Computed values

DFT (PBEsol) gives Al5Ni2Pt2Ru [P4mm] a single-crystal elastic constant C33 of 261.7 GPa, a single-crystal elastic constant C44 of 106.7 GPa, a Hill-averaged Poisson ratio of 0.328, a polycrystalline P-wave velocity of 5.557 km/s, an aggregate shear-wave velocity VS of 2.814 km/s and an elastic-constant Debye temperature TD of 398.7 K.
DFT (PBEsol) gives a neutral Ru vacancy (V_Ru) in RuBa2H6 [Fm-3m] (36-site supercell, all Δμ = 0 relative to the elemental phases) a defect formation energy of 5.97 eV.
SOGGA predicts that the (001) surface of NiBi2O6 [P42/mnm] (19.5 Å film) has a work function Φ of 5.17 eV.
DFT (PBEsol) gives substitutional Sr on the Ca site (Sr_Ca) in Ni4MnCa2Ge3 [C222] (sublattice concentration 1/6) (remark: not the ground state) a density of states N(E) averaged over approximately EF ± 0.4 eV of 0.709 states/eV per atom, a DOS spin polarization near EF of -4.24 %, a total spin moment per cell of 10.81 μ_B and a highest spin magnetic moment among all atomic sites of 3.345 μ_B.
DFT (PBEsol) gives PtRbCsC2 [P3m1] a mean atomic volume of 27.0 Å3/atom.
N12-SX predicts that a (100)-oriented Al3Ga2InP6 surface [C2] (d_slab = 11.7 Å) has an E_vac − E_CBM of 4.02 eV.
hybrid DFT (HSE06) predicts that a (100)-oriented AlGaSrS4 surface [P4/nbm] (d_slab = 11.0 Å) has a calculated minimum direct band gap of 3.998 eV.
DFT (r2SCAN) predicts that a neutral I vacancy (V_I) (5-fold site) in vacancy-ordered double perovskite rubidium hexaiodotellurate [P4/mnc] (36-atom simulation cell) has an average nearest-neighbor outward relaxation at the defect site of -0.170 Å and a maximum host-atom displacement Δr_max of 0.244 Å.
optB88-vdW gives Ti5NiGa4 [P4/mmm] a calculated energy band gap of 0.00 eV.
BEEF-vdW gives substitutional Mn on the Ni site (Mn_Ni) in NiNbTa [Fmmm] (sublattice concentration 1/12) a density of states N(E) averaged over approximately EF ± 0.4 eV of 1.038 states/eV per atom.
DFT (LDA) predicts that As substituting for Se in a sheet of GeSSe (8.33% As) (remark: doubtful) has a work function Φ of 4.46 eV.
DFT (PBEsol) gives a neutral Cd-on-P antisite defect (Cd_P) in Cd2RbCsP2 [P-3m1] (24-site supercell, all Δμ = 0 relative to the elemental phases) (remark: doubtful) a defect formation energy of 1.98 eV.
DFT (r2SCAN) gives HP3-silicon disulfide a median optical transition energy of 6.887 eV.
r2SCAN+D3(BJ)-ATM gives substitutional Se on the O site (Se_O) (6-fold site) in PdLa2BaO5 [P4/mbm] (sublattice concentration 1/20) a calculated largest energy gap near the Fermi level of 2.451 eV and a calculated E_LUMO − E_HOMO of 2.451 eV.
DFT (r2SCAN) gives a (10-11) film of MgAg3Ga3 (about 13 Å thick (on the ordered crystal's own axes), with Zn for the outermost Ag) (remark: doubtful) a density of states N(E) averaged over approximately EF ± 0.2 eV of 0.315 states/eV per atom.
DFT (PBEsol) gives a neutral O self-interstitial (O_i) in NbFePb2O6 [Amm2] (30-atom simulation cell) (remark: not the ground state) a density of states N(E) averaged over approximately EF ± 0.4 eV of 0.227 states/eV per atom and a highest spin magnetic moment among all atomic sites of 3.192 μ_B.
MACE-MPA-0 (machine-learned potential) predicts that a neutral C vacancy (V_C) in Zr3HfCN3 [P4mm] (32-site supercell, all Δμ = 0 relative to the elemental phases) has a defect formation energy of 1.78 eV.
DD-r2SCANH predicts that substitutional Ga on the Mg site (Ga_Mg) in MgO (magnesium oxide) (12.5% Ga-doped) (remark: doubtful: the run may have ended in a false, metastable or unconverged electronic or spin state) has a calculated largest energy gap near the Fermi level of 4.588 eV, a calculated E_LUMO − E_HOMO of 0.000 eV, a total spin moment per cell of 0.111 μ_B and a highest spin magnetic moment among all atomic sites of 0.050 μ_B. In experiments on undoped MgO (Fm-3m), the band gap is 8.0 eV (probably optical gap).
MVS gives a neutral Ti vacancy (V_Ti) (site 1 of 4) in Zn2NbTi9 [P4/mmm] (24-atom simulation cell) (remark: doubtful: the average over energy may be far from the value at the Fermi level itself, and can even change the other way) a density of states N(E) averaged over approximately EF ± 0.4 eV of 1.173 states/eV per atom.
optB88-vdW predicts that substitutional Sn on the Sc site (Sn_Sc) in SrSc2O4 (strontium scandate) [Fd-3m] (sublattice concentration 1/8) (remark: doubtful: it includes the strain energy of another functional's geometry) has a ΔE_sub of 6.70 eV.
DFT (PBEsol) gives the (10-11) surface of TaCo6Ge6 [P6/mmm] (7.5 Å film) a work function Φ of 4.91 eV.
DFT (PBEsol) predicts that SnGa3Pd [P2_1/m] has a heat of formation of -0.27 eV atom⁻¹.
HSE12s predicts that the (010) surface of BeCdSe2 [Pmc21] (13.9 Å film) has an E_vac − E_CBM of 3.27 eV.
DFT (r2SCAN) gives IrBa2O4 [I4/mmm] an a-axis length of 4.023 Å, a lattice constant c of 13.35 Å, a density of 8.160 g/cm3, an average nearest-neighbor distance ⟨dNN⟩ of 2.216 Å and a shortest nearest-neighbor distance of 2.011 Å. Experiment gives it a = 4.03, c = 13.333 Å (K2NiF4-type layered perovskite, tetragonal).
hybrid DFT (HSE06) gives a neutral Ti vacancy in Ti4MoSi3 [Cmmm] (32-atom cell) a density of states N(E) averaged over approximately EF ± 0.4 eV of 0.510 states/eV per atom.
hybrid DFT (HSE06) predicts that a neutral In vacancy (12-fold site) in Y3NiIn5 [P31m] (27-atom cell) has a density of states N(E) averaged over approximately EF ± 0.4 eV of 0.333 states/eV per atom.
DFT (r2SCAN) gives substitutional Cu on the Ir site (Cu_Ir) (4-fold site) in Ir5TiMg2B2 [P4/mbm] (sublattice concentration 1/20) an a-axis length of 9.428 Å, a lattice constant c of 2.956 Å, a mean dopant–neighbour distance over the 4 closest atoms of 2.219 Å and a per-atom volume change ΔV/V0 of -0.323 %.
DD-PBE0 gives substitutional Nb on the Sn site (Nb_Sn) (site 2 of 3) in Sn3HfS8 [Pm] (sublattice concentration 1/6) (remark: doubtful: a missing or small moment may come from starting with too little spin, or none) a calculated E_LUMO − E_HOMO of 0.000 eV, a total spin moment per cell of 0.000 μ_B and a highest spin magnetic moment among all atomic sites of 0.000 μ_B.
DFT (r2SCAN) gives GaAl4As4Sb [I-4m2] a hole effective mass mh* harmonically averaged over directions of 0.236 mₑ.
DFT (PBEsol) predicts that substitutional S on the P site (S_P) (site 1 of 2) in In6P2As3Sb [P1] (sublattice concentration 1/4) (remark: doubtful) has a ΔE_sub of -0.24 eV.
hybrid DFT (HSE06) predicts that a (010)-oriented Al3GaP2Sb2 surface [Cm] (d_slab = 4.1 Å) has a calculated energy band gap of 2.34 eV.
DFT (r2SCAN) predicts that BaPdP [P63/mmc] has a density of states N(E) averaged over approximately EF ± 0.2 eV of 0.592 states/eV per atom.